First-principles data

[GFN1-xTB (tight binding)] pyrite-type ruthenia: volume per atom = 10 A^3/atom [experimental value: RuO2 (P42/mnm): volume 10.45 Å³/atom (diffraction)]